Computed values

## ZrSn₂Se₆, two-dimensional structure
DFT (PBE) results
CBM depth below vacuum: 5.71 eV

## InGaAlP₃ [Imm2, #44]
DFT (PBE) results
calculated direct gap Eg,dir: 1.539 eV

## Eu3Mo2O9 [R-3c]
PBE+U results
maximum local spin moment: 6.720 Bohr magnetons

## InFeO₃ [R-3, #148]
revTPSS results
magnetization M: 0.00 μB per atom

## Ti4AlSi3 [Pm], -2.4% biaxial strain in the (010) plane, other dimensions held
DFT (r2SCAN) results
DOS within ~0.2 eV of EF: 0.485 states/eV per atom
total energy per atom referenced to zero strain: 20.05 meV per atom
half-trace of the in-plane stress tensor (compression negative): -8.849 GPa

## CuBiH₄ [R-3m, #166]
DFT (r2SCAN) results
DOS within ~0.2 eV of EF: 0.237 states/eV per atom

## Na₃AlGeSe [Ima2, #46]
SevenNet-0+D3(BJ) (machine-learned potential) results
ΔHf: -0.51 eV atom⁻¹

## TiPtNi₂Si₈ [Cmmm, #65]
PET-OMat-S (machine-learned potential) results
B0: 131 GPa

## SiSn [Pmma, #51], -0.8% biaxial strain in the (001) plane
PET-MAD-S 1.6 (machine-learned potential) results
lowest optical-branch frequency at the BZ center (negative for an imaginary mode): 77.35 cm^-1

## Sn₂PtSSe₅, two-dimensional structure
DFT (PBE) results
remark: doubtful
valence band maximum below the vacuum level: 5.63 eV

## In₂GaAlO₆ [R3, #146]
RPBE results
ΔHf: -1.86 eV atom⁻¹

## TiVP₂ [Imm2, #44], +2.4% biaxial strain in the (010) plane
DFT (r2SCAN) results
magnetization M: 0.21 μB per atom

## WMo₃O₁₂, two-dimensional structure, +1% uniaxial strain in its plane, at right angles to a shortest lattice vector
HSEsol results
remark: doubtful
CBM depth below vacuum: 8.03 eV

## ZrTaCN [P4/mmm, #123]
MACE-MPA-0 (machine-learned potential) results
B0: 321 GPa

## HfNbCN [R3m, #160]
PET-MAD-S 1.6 (machine-learned potential) results
ΔHf: -1.29 eV atom⁻¹

## Pb₂TiSnO₆ [P4/mmm, #123]
DFT (LDA) results
D_calc: 9.005 g/cm3
mean NN distance: 2.121 Å
unit-cell edge length a: 5.599 Å
unit cell dimension c: 3.982 Å
⟨d⟩ from the Pb site to its 12 NNs: 2.805 Å

## 2H-Ge, -0.75% biaxial strain in the (0001) plane
SevenNet-l3i5 (machine-learned potential) results
volume per atom: 23.7 A^3/atom
experiment: unstrained Ge (Fd-3m): volume 22.63 Å³/atom (diffraction)

## Ga₃P₂As [P-3m1, #164]
DFT (PBEsol) results
ΔHf: -0.06 eV atom⁻¹

## MgSiO3 [R32]
WC results
ΔHf: -2.74 eV atom⁻¹
experiment: MgSiO3 (enstatite, Pbca): formation enthalpy -1545.6 kJ/mol (298 K, assessed for consistency with phase equilibria)

## Mg₄Zn₄S₅Se₃ [R3m, #160], -1% biaxial strain in the (0001) plane
SevenNet-0 (machine-learned potential) results
volume per atom: 22.7 A^3/atom

## B2 HfCo [Pm-3m, #221]
MS2 results
remark: not the ground state
mean Fermi speed: 5.486 10⁵ m/s
spin polarisation near the Fermi level: 60.22 %

## CdZn₃S₂Te₂ [Cmm2, #35], +0.5% uniaxial strain along [001]
rSCAN results
calculated E_gap: 1.13 eV

## Pb₄Nb₂O₉ [P-3m1, #164]
DFT (PBEsol) results
calculated E_gap: 2.30 eV

## cubic BaTiO₃, +1.8% shear strain between [110] and [001]
DFT (LDA) results
electron band mass: 0.55 m₀
experiment: BaTiO3 (P4mm): electron mass 6.5 m_e (n-type)